{"compound": "rock-salt GaN", "system": "+1% uniaxial strain along [001]", "measured": "unstrained GaN (wurtzite, P63mc): refractive index = 2.3 (at 1550 nm)", "method": "HSE06+BSE", "refractive index at λ = 589 nm from the Bethe–Salpeter equation": 2.835}
{"compound": "SbN₉", "space_group": "R3̄, rhombohedral", "system": "at 8 GPa", "method": "G0W0+BSE", "refractive index at λ = 589 nm from the Bethe–Salpeter equation": 2.360}
{"compound": "SrHOI", "space_group": "P63mc", "system": "at 3 GPa", "method": "HSE06+BSE", "refractive index at λ = 589 nm from the Bethe–Salpeter equation": 2.040}
{"compound": "Hf₂PbCaO₆", "space_group": "Imm2, orthorhombic", "method": "HSE06+BSE", "refractive index at λ = 589 nm from the Bethe–Salpeter equation": 2.404}
{"compound": "InSBr", "space_group": "P3m1, trigonal", "method": "HSE06+BSE", "refractive index at λ = 589 nm from the Bethe–Salpeter equation": 2.541}
{"compound": "AlCdSiN₃", "space_group": "P2₁, monoclinic", "method": "G0W0+BSE", "refractive index at λ = 589 nm from the Bethe–Salpeter equation": 2.260}
{"compound": "Al₂GaN₃", "space_group": "I4̄m2, tetragonal", "system": "+0.8% uniaxial strain along [100]", "measured": "Al2GaN3 (alloy, P63mc): refractive index = 2.211 (film, along c, prism coupling at 632.8 nm)", "method": "HSE06+BSE", "refractive index at λ = 589 nm from the Bethe–Salpeter equation": 2.290}
{"compound": "rock-salt SrSe", "space_group": "Fm-3m", "system": "-3.6% biaxial strain in the (001) plane", "measured": "unstrained SrSe (Fm-3m): refractive index = 2.22 (at 589 nm)", "method": "HSE06+BSE", "refractive index at λ = 589 nm from the Bethe–Salpeter equation": 2.526}
{"compound": "MgZn2S3", "space_group": "P3m1", "system": "at 1 GPa", "method": "HSE06+BSE", "refractive index at λ = 589 nm from the Bethe–Salpeter equation": 2.470}
{"compound": "K2ScInO4", "space_group": "P2/m", "method": "G0W0+BSE", "refractive index at λ = 589 nm from the Bethe–Salpeter equation": 1.936}
{"compound": "GaSbO₄", "space_group": "C2/m, monoclinic", "method": "HSE06+BSE", "refractive index at λ = 589 nm from the Bethe–Salpeter equation": 1.975}
{"compound": "La₂MgGeO₆", "space_group": "C2/m, monoclinic", "method": "HSE06+BSE", "refractive index at λ = 589 nm from the Bethe–Salpeter equation": 2.147}
{"compound": "BeZnSe2", "space_group": "R3m", "system": "+3% uniaxial strain along [0001], other dimensions held", "method": "HSE06+BSE", "refractive index at λ = 589 nm from the Bethe–Salpeter equation": 2.756}
{"compound": "ZrSnCl₆", "space_group": "R3̄, rhombohedral", "method": "G0W0+BSE", "refractive index at λ = 589 nm from the Bethe–Salpeter equation": 2.257}
{"compound": "ilmenite-type SnCaO₃", "system": "+2% biaxial strain in the (0001) plane, other dimensions held", "method": "HSE06+BSE", "refractive index at λ = 589 nm from the Bethe–Salpeter equation": 2.047}
{"compound": "LuAsO4", "space_group": "P2/c", "system": "on the lattice of LuVO4", "method": "HSE06+BSE", "refractive index at λ = 589 nm from the Bethe–Salpeter equation": 2.069}
{"compound": "Sn₂Ge₃SiN₈", "space_group": "R3m, rhombohedral", "system": "-1.5% uniaxial strain along [0001]", "method": "HSE06+BSE", "refractive index at λ = 589 nm from the Bethe–Salpeter equation": 2.555}
{"compound": "Al₂O₃", "space_group": "P6₃/mmc, hexagonal", "system": "at 4 GPa", "measured": "Al2O3 (sapphire, R-3c) at ambient pressure: refractive index = 1.769 (at 589.3 nm, 293 K)", "method": "HSE06+BSE", "refractive index at λ = 589 nm from the Bethe–Salpeter equation": 1.776}
{"compound": "GaAlO3", "space_group": "R32", "method": "HSE06+BSE", "refractive index at λ = 589 nm from the Bethe–Salpeter equation": 1.972}
{"compound": "Ag2InScO4", "space_group": "P-3m1", "method": "HSE06+BSE", "refractive index at λ = 589 nm from the Bethe–Salpeter equation": 2.459}
{"compound": "ordered Ge₀.₂₅Si₀.₇₅O₂", "space_group": "Cmmm, orthorhombic", "method": "G0W0+BSE", "refractive index at λ = 589 nm from the Bethe–Salpeter equation": 1.775}
{"compound": "ZrO₂", "space_group": "Pca2₁, orthorhombic", "system": "+0.5% biaxial strain in the (010) plane", "measured": "unstrained ZrO2 (phase not stated): refractive index = 2.05", "method": "HSE06+BSE", "refractive index at λ = 589 nm from the Bethe–Salpeter equation": 2.344}
{"compound": "ordered Mg₀.₇₅Zn₀.₂₅O", "space_group": "P4/nmm, tetragonal", "system": "-1.5% biaxial strain in the (001) plane", "method": "HSE06+BSE", "refractive index at λ = 589 nm from the Bethe–Salpeter equation": 1.899}
{"compound": "CdLiKS₂", "space_group": "I4̄m2, tetragonal", "method": "HSE06+BSE", "refractive index at λ = 589 nm from the Bethe–Salpeter equation": 2.414}
{"compound": "BaSrH3Br", "space_group": "C2/m", "method": "HSE06+BSE", "refractive index at λ = 589 nm from the Bethe–Salpeter equation": 2.247}
{"compound": "MgSiO3", "space_group": "R32", "measured": "MgSiO3 (clinoenstatite): refractive index = 1.654 (at 589 nm, single listed index)", "method": "G0W0+BSE", "refractive index at λ = 589 nm from the Bethe–Salpeter equation": 1.744}
{"compound": "Ruddlesden-Popper SnBa₂O₄", "space_group": "I4/mmm, tetragonal", "method": "G0W0+BSE", "refractive index at λ = 589 nm from the Bethe–Salpeter equation": 2.092}
{"compound": "GaInSc₂O₆", "space_group": "P3̄m1, trigonal", "system": "at 6 GPa", "method": "G0W0+BSE", "refractive index at λ = 589 nm from the Bethe–Salpeter equation": 2.143}
{"compound": "CdTlFBr₂", "space_group": "P2₁/m, monoclinic", "method": "HSE06+BSE", "refractive index at λ = 589 nm from the Bethe–Salpeter equation": 2.247}
{"compound": "BeS", "space_group": "P42/mnm", "system": "-0.5% uniaxial strain along [001]", "method": "HSE06+BSE", "refractive index at λ = 589 nm from the Bethe–Salpeter equation": 2.385}
{"compound": "LiNaRb₂Se₂", "space_group": "P4̄m2, tetragonal", "system": "on the lattice of Rb2NaLiS2", "method": "G0W0+BSE", "refractive index at λ = 589 nm from the Bethe–Salpeter equation": 2.081}
{"compound": "ZnMgSSe", "space_group": "P4̄m2, tetragonal", "system": "+1% biaxial strain in the (001) plane", "method": "HSE06+BSE", "refractive index at λ = 589 nm from the Bethe–Salpeter equation": 2.500}